Volume: theory against experiment

C4H11N2O6P (P21). Calculations give 9.08 Å³/atom with r2SCAN+rVV10. Measurements give 9.59 Å³/atom (295 K, diffraction).

C5H4Br2CuN (P21/c). Calculations give 13.15 Å³/atom with r2SCAN+rVV10. Measurements give 13.69 Å³/atom (298 K, diffraction).

Eu4As2O (I4/mmm). Calculations give 24.19 Å³/atom with PBEsol, 25.54 Å³/atom with r²SCAN, 25.09 Å³/atom with r2SCAN+rVV10, 26.65 Å³/atom with HSE06, 26.97 Å³/atom with HSE12s and 25.94 Å³/atom with SevenNet-0 (machine-learned potential). In the lab it is 26.57 Å³/atom (diffraction).

Li2AgBi (F-43m). Calculations give 19.96 Å³/atom with PBE, 19 Å³/atom with PBEsol, 19.47 Å³/atom with AM05, 19.58 Å³/atom with HSE06, 19.58 Å³/atom with r²SCAN, 19.88 Å³/atom with MACE-MPA-0 (machine-learned potential), 19.26 Å³/atom with r2SCAN+rVV10 and 18.98 Å³/atom with PET-OMAD-S (machine-learned potential). Measurements give 19.10 Å³/atom (diffraction).

LiNH2SO3 (Pca21). Calculations give 10.6 Å³/atom with r²SCAN. In the lab it is 10.58 Å³/atom (diffraction).

C4H14Al2N2O10P2 (P21/c). Calculations give 8.23 Å³/atom with r2SCAN+rVV10. Measurements give 8.56 Å³/atom (293 K, diffraction).

Cd(OH)2 (Cm). Calculations give 9.868 Å³/atom with r2SCAN+D3(BJ)-ATM, 9.778 Å³/atom with PBEsol, 9.82 Å³/atom with r2SCAN+D3, 9.8 Å³/atom with r2SCAN+rVV10, 10.1 Å³/atom with PBE+D3(BJ), 10.46 Å³/atom with SevenNet-l3i5 (machine-learned potential), 9.98 Å³/atom with r²SCAN and 9.229 Å³/atom with LDA. In the lab it is 9.85 Å³/atom (diffraction).

RbGa3(SeO3)2F6 (P63mc). Calculations give 14.56 Å³/atom with r²SCAN. In the lab it is 14.49 Å³/atom (293 K, diffraction).

ZnBr2·2H2O (Immm). Calculations give 15.08 Å³/atom with r2SCAN+rVV10. Experiment gives 15.95 Å³/atom (diffraction).

YF3 (Pnma). Calculations give 12.85 Å³/atom with PBE. In the lab it is 11.96 Å³/atom (diffraction) and 11.95 Å³/atom (diffraction).

AlF3 (R32). Calculations give 11.09 Å³/atom with r²SCAN. In the lab it is 10.86 Å³/atom (diffraction).

Tl3B3Se10 (P-1). Calculations give 26.23 Å³/atom with r²SCAN. Experiment gives 24.92 Å³/atom (diffraction).